Tm5Si2Sb2 (Cmce): calculated and measured properties

Volume: calculated: r2SCAN meta-GGA 24.67 Å³/atom | experiment: 24.52 Å³/atom (diffraction)